Calculated properties

MACE-MPA-0 (machine-learned potential) run on tetragonal Br5Cs2ITh [#107] finished: mean atomic volume = 45.0 Å^3/atom
GAM run on rhombohedral S8Sn3Zr [#166] finished: mean atomic volume = 24.8 Å^3/atom
PBEsol run on Mg2ZrIn [C2/m] finished: mean atomic volume = 20.9 Å^3/atom
MACE-MPA-0 (machine-learned potential) run on tetragonal C2Hf3N2Nb [#99] finished: mean atomic volume = 11.9 Å^3/atom
PBEsol run on CdPbS2 [P4/mmm] finished: mean atomic volume = 22.6 Å^3/atom
PBEsol run on hexagonal GaInO7Zn4 [#194], +3% uniaxial strain parallel to [1-100] finished: mean atomic volume = 11.9 Å^3/atom
r²SCAN run on Ta8Ag [I4/mmm] finished: mean atomic volume = 18.0 Å^3/atom
rVV10 run on tetragonal GaMgPd2Sr [#119] finished: mean atomic volume = 21.7 Å^3/atom
r²SCAN run on orthorhombic MoN4Ta2W [#25] finished: mean atomic volume = 10.4 Å^3/atom
r²SCAN run on AgSc2AsSe2 [I-4m2], +1% uniaxial strain along [100] finished: mean atomic volume = 27.8 Å^3/atom
r²SCAN run on cubic F6FeLa [#225], under biaxial strain of -1.6% in the (110) plane finished: mean atomic volume = 19.1 Å^3/atom
rev-vdW-DF2 run on TeS2 [C2], at 2 GPa finished: mean atomic volume = 23.5 Å^3/atom
PET-OMat-S (machine-learned potential) run on monoclinic silver diphosphide [#14] finished: mean atomic volume = 19.2 Å^3/atom [observed: volume = 18.76 Å³/atom (diffraction)]
MACE-MPA-0+D3(BJ) (machine-learned potential) run on tetragonal In2N4SnZn [#82] finished: mean atomic volume = 14.6 Å^3/atom
HSE06 run on cubic Co2FeGa [#225], under biaxial strain of +1.6% in the (001) plane finished: mean atomic volume = 12.3 Å^3/atom [observed: unstrained Co2FeGa (Fm-3m): volume = 11.80 Å³/atom (diffraction)]
PET-OMAD-S (machine-learned potential) run on orthorhombic PtSiTi [#62] finished: mean atomic volume = 14.5 Å^3/atom